First-principles data

Crystal  Space group  Case  Theory  Remark  Volume [Å³ per atom]  experiment
RbCuZnS2  Cmme  -  r²SCAN  -  23.2  -
Na₂SrBe₂F₈  R3̄m  -  GGA-PBEsol  -  11.6  -
C₁₁H₈BrN₃O  P1̄  at 4 GPa  PET-OMat-S+D3(BJ) (machine-learned potential)  -  8.8  C11H8BrN3O (P-1) at ambient pressure: volume = 10.68 Å³/atom (120 K, diffraction)
KScTe2  P63/mmc  -  HSE  -  32.6  -
Ba₂SO  Pnnm  -  r²SCAN  -  27.4  -
SnGe₅SeTe₅  Cm  -  GGA-PBEsol  -  26.2  -
RbLiCuAs  P2₁/m  +3% biaxial strain in the (001) plane  GGA-PBEsol  -  25.8  -
BeAg₂HfS₄  I4̄2m  -  vdW-DF3-opt2  -  20.9  -
HfTi₂Ga₄  Immm  -  HSE  -  16.4  -
Sn₂BiSbTe₅  Cmc2₁  -  r²SCAN  -  37.4  -
UCuGa  P6̄2m  -  SevenNet-l3i5 (machine-learned potential)  doubtful: it relaxed to a cell whose proportions differ from the given one's by over 8%  17.3  -
Tl₂PdF₃I  Amm2  -  SevenNet-l3i5 (machine-learned potential)  -  23.6  -
Hf₃ZnO  Cmcm  -  PET-OMat-S (machine-learned potential)  -  16.3  -
Cd₂AuZn₃  R3̄m  -  GGA-PBEsol  -  16.7  -
Pb₅HgSe₆  C2/m  +0.75% biaxial strain in the (001) plane  HSE  -  28.7  -
CaIn₂Sb  P4/mmm  at 4.5 GPa  HISS  -  24.7  -
Hg₃SeTe₂  I4̄m2  -  GGA-PBEsol  -  32.7  -
C₁₂H₁₁Cl₃CoN₆  P1̄  -  r2SCAN+rVV10  -  11.5  volume = 11.87 Å³/atom (100 K, diffraction)
PZO  Amm2  -  CHGNet 0.3.0+D3(BJ) (machine-learned potential)  -  15.0  volume = 14.36 Å³/atom (diffraction)
Pb₂CdS₃  I4/mmm  +1% biaxial strain in the (110) plane  GGA-PBEsol  -  24.4  -
GaAl5P4As2  Cm  +1% biaxial strain in the (001) plane  r²SCAN  -  21.5  -
Fr₃YLu₂S₆  C2/m  at 4 GPa  GGA-PBEsol  -  25.9  -
benzene chromium tricarbonyl  P2₁/m  at 2 GPa  PET-OMat-S+D3(BJ) (machine-learned potential)  -  9.7  C9H6CrO3 (P21/m) at ambient pressure: volume = 11.10 Å³/atom (100 K, diffraction)
C₄I₂F₆Te  C2/c  -  HSE06+D3(BJ)  -  20.9  -